Simulation summary

Crystal	Symmetry	System	Theory	Remark	Result	expt.
orthorhombic O8SiSn3	No. 65	-	PET-OMAD-S (machine-learned potential)	without LO-TO splitting	ω_max(Γ) 775 1/cm	-
cubic Au4GeSc4Sn3	No. 215	-	GGA-PBEsol	-	transverse sound velocity vt of the polycrystalline aggregate 2.328 km/s; elastic-constant Debye temperature TD 278.3 K	-
orthorhombic AsCu4P3Ra2	No. 38	-	HISS	-	calculated Eg 0.00 eV	-
tetragonal CdMg6Zn	No. 139	-	HSE	-	calculated Eg 0.00 eV	-
trigonal BaSe6Ta2	No. 162	-	GGA-PBEsol	-	heat of formation -0.91 eV atom⁻¹	-
monoclinic AuIn2	No. 15	-	r²SCAN	-	average volume per atom 22.2 Å3/atom	AuIn2 (Fm-3m): volume 22.91 Å³/atom (diffraction)
AgPd2Sn	P4mm	-	SCAN	doubtful	average vF 5.903 10⁵ m/s	-
tetragonal Al3Co4W	No. 139	constrained to the WRu4Al3 lattice	GGA-PBEsol	-	average DOS within approximately ±0.2 eV of the Fermi level 0.386 states/eV per atom; spin polarisation near the Fermi level 60.95 %; largest local magnetic moment (spin contribution) 0.822 Bohr magnetons	-